{"compound": "Ni3Co2Cu", "space_group": "P-3m1", "method": "WC", "magnetic moment [Bohr magnetons per atom]": 0.9}
{"compound": "Mn3Si", "space_group": "#223", "system": "in the unit cell of Mo3Si", "method": "PBEsol+SOC", "magnetic moment [Bohr magnetons per atom]": 1.9}
{"compound": "GdCuO2", "space_group": "#166", "method": "DFT-HSE06", "magnetic moment [Bohr magnetons per atom]": 1.8}
{"compound": "MnV2S4", "space_group": "#2", "system": "in the unit cell of MnCr2S4", "method": "DFT-r2SCAN", "magnetic moment [Bohr magnetons per atom]": 0.0}
{"compound": "Cd2MnI2Cl4", "space_group": "C2/m", "method": "LDA (VWN)", "magnetic moment [Bohr magnetons per atom]": 0.6}
{"compound": "MgHfCoGa", "space_group": "#216", "system": "in the unit cell of MgHfRhGa", "method": "DFT-r2SCAN", "magnetic moment [Bohr magnetons per atom]": 0.3}
{"compound": "rutile VO2", "space_group": "P42/mnm", "system": "+2% uniaxial strain along [110], other dimensions held", "method": "LAK", "magnetic moment [Bohr magnetons per atom]": 0.3}
{"compound": "GdScO3", "space_group": "#62", "system": "+2% [100] uniaxial strain", "method": "DFT-HSE06", "magnetic moment [Bohr magnetons per atom]": 1.4}
{"compound": "Zr3FeZn2", "space_group": "P4/mmm", "method": "DFT-r2SCAN", "magnetic moment [Bohr magnetons per atom]": 0.1}
{"compound": "CoNiTe2O2", "space_group": "P4mm", "system": "-2.4% biaxial strain in the (001) plane", "method": "PBEsol+SOC", "magnetic moment [Bohr magnetons per atom]": 0.1}
{"compound": "cubic perovskite SrFeO3", "space_group": "#221", "system": "+3% (110) biaxial strain, out-of-plane dimension fixed", "method": "DFT-HSE06", "magnetic moment [Bohr magnetons per atom]": 0.8, "measured": "unstrained SrFeO3 (Pm-3m): saturation moment per atom = 0.7 μB (in a saturating field, 4 K, pulsed-field magnetization along [111])"}
{"compound": "Mn2SiSe4", "space_group": "#65", "method": "DFT-r2SCAN", "magnetic moment [Bohr magnetons per atom]": 0.0}